PBEsol predicts that BiCuHf2N4 (Cmcm) (remark: doubtful: the gap is so narrow that the bands may be crossed or inverted) has a theoretical energy gap of 0.05 eV.
rMS-RPBEl gives FeNi2Te4 (C2/m) a magnetic moment per atom of 0.13 μ_B/atom.
HSE06 gives ordered CdAlSi0.5Ge0.5O4F (C2, No. 5) an E_f of -2.46 eV atom⁻¹.
PBEsol gives GaV3C (Cmcm, No. 63) (remark: doubtful: two programs disagree under PBEsol) a reflectance at 589 nm of 49.23 %, an extinction coefficient k at 589 nm of 2.740 and an extinction coefficient k at 193 nm of 2.268.
PET-MAD-S 1.6 (machine-learned potential) gives InBi2S4I (C2/m, No. 12) (+3% biaxial (001) strain at constant perpendicular cell length) a strain energy per atom of 13.49 meV/atom and a half-trace of the in-plane stress tensor (compression negative) of 2.467 GPa.
HSE03+SOC predicts that Nb2TaSiGe5 (C2) has a density of states within about 0.2 eV of the Fermi energy of 0.328 states/eV per atom.
PBEsol predicts that In5Ga3As8 (Pmm2) (Pmm2 order with 38% unlike pairs) has an E_f of -0.22 eV atom⁻¹.
PBEsol predicts that TaTiGe (P4/nmm, No. 129) has a wavenumber of the lowest-lying optical phonon at the Brillouin zone centre (negative if imaginary) of 106.0 cm⁻¹, a reflectance at 589 nm of 53.28 %, a real part of the complex refractive index at 589 nm of 3.584, an extinction coefficient k at 589 nm of 3.110, a real part of the complex refractive index at 193 nm of 1.892 and an extinction coefficient k at 193 nm of 2.509.
PBEsol predicts that Ba2NaO6Br (Fm-3m, No. 225) (lattice parameters set to NaBa2O6I values) (remark: without LO-TO splitting) has a highest Γ-point phonon frequency of 629 cm⁻¹.
HSEsol gives ZnRh4Sc2Ge (R-3m, No. 166) a theoretical energy gap of 0.00 eV.
PBEsol predicts that Chevrel-phase Mo6US8 (+3% biaxial (10-10) strain at constant perpendicular cell length) has a magnetic moment per atom of 0.14 μ_B/atom.
PBEsol predicts that AuEu2Ge (Fm-3m, No. 225) (+2.25% [001]/[110] shear strain) has a theoretical energy gap of 0.00 eV.
vdW-DF-cx gives TaLaSbO6 (P312, No. 149) a V/N of 14.7 A^3/atom.
AM05+U gives Al2FeLa3O9 (Cmmm, No. 65) a magnetic moment per atom of 0.33 μ_B/atom.
r²SCAN predicts that Al8Ga4AuPtY2 (I4/mmm, No. 139) has a mass density of 6.021 g/cm^3, a mean nearest-neighbor separation of 2.581 Å, a cell length a of 5.941 Å, a c-axis lattice parameter of 16.64 Å and an avg. NN distance at the Au site (8 neighbors) of 2.582 Å.
HSE06 gives ordered PbHf0.25Zr0.75S3 (Pm, No. 6) an E_f of -1.27 eV atom⁻¹.
HSE06 predicts that Zn6NAsBi2 (Fm-3m) (remark: doubtful: it includes the strain energy of another functional's geometry) has an E_f of 0.24 eV atom⁻¹.
r²SCAN predicts that Au2BaP2 (I4/mmm, No. 139) has a density of states within about 0.2 eV of the Fermi energy of 0.190 states/eV per atom.
HSE06 gives CuSb (P2_1/m, No. 11) a density of states within about 0.2 eV of the Fermi energy of 0.328 states/eV per atom and an average vF of 11.48 10⁵ m/s.
LDA predicts that NiAs-type NbS (-2.25% uniaxial strain parallel to [11-20]) has a density of states within about 0.2 eV of the Fermi energy of 0.675 states/eV per atom and an average vF of 5.124 10⁵ m/s.
PBEsol predicts that SrTiN2O8 (C2/c) has a directionally averaged hole effective mass (harmonic mean) of 1.522 m_e.
WC gives GaFeMn2N (P4/mmm, No. 123) a density of states within about 0.2 eV of the Fermi energy of 1.058 states/eV per atom, a spin polarization P close to the Fermi level of -45.60 % and a maximum atom-resolved spin moment of 2.890 μ_B.
HSE06 gives Zr7Hf2C6 (P1, No. 1) a density of states within about 0.4 eV of the Fermi energy of 0.383 states/eV per atom.
HSEsol+SOC predicts that Al2Cr3TaC2 (P3m1, No. 156) has a density of states within about 0.2 eV of the Fermi energy of 0.318 states/eV per atom.
LDA+U predicts that monoclinic Co2Na2TeO6 has a maximum atom-resolved spin moment of 2.640 μ_B. Experimentally, it has an ordered moment of 1.83 μB (for Co, 1.6 K, neutron powder diffraction).
WC predicts that GaCo6MgC2 (Fm-3m, No. 225) (FM spin arrangement) has a magnetic moment per atom of 0.07 μ_B/atom.
sX-LDA gives tetragonal YOCl a theoretical lowest direct band-gap energy E_dir of 6.050 eV.
r²SCAN gives Co3PtNbTa (R3m, No. 160) a cell length a of 4.770 Å.
HSE06@PBE predicts that wolframite-type TaInO4 (-3% uniaxial strain parallel to [100]) has a theoretical energy gap of 5.55 eV.
r2SCAN+D3(BJ) predicts that BClBrI (P21/m) (+1% biaxial strain in the (010) plane) has a theoretical energy gap of 3.70 eV.
r²SCAN predicts that AlAgIrNb (P4_2/mmc, No. 131) (lattice parameters set to NbIrCuAl values) has a reflectance at 589 nm of 50.42 %, a real part of the complex refractive index at 589 nm of 3.594, an extinction coefficient k at 589 nm of 2.809, a real part of the complex refractive index at 193 nm of 2.087 and an extinction coefficient k at 193 nm of 2.307.
r²SCAN predicts that La2OsRhSi4 (Amm2) has a cell length a of 4.132 Å, a unit-cell edge length b of 4.278 Å, a c-axis lattice parameter of 17.27 Å, a mass density of 7.433 g/cm^3, a mean nearest-neighbor separation of 2.586 Å and a shortest Os–neighbor distance in the first coordination shell of 2.371 Å.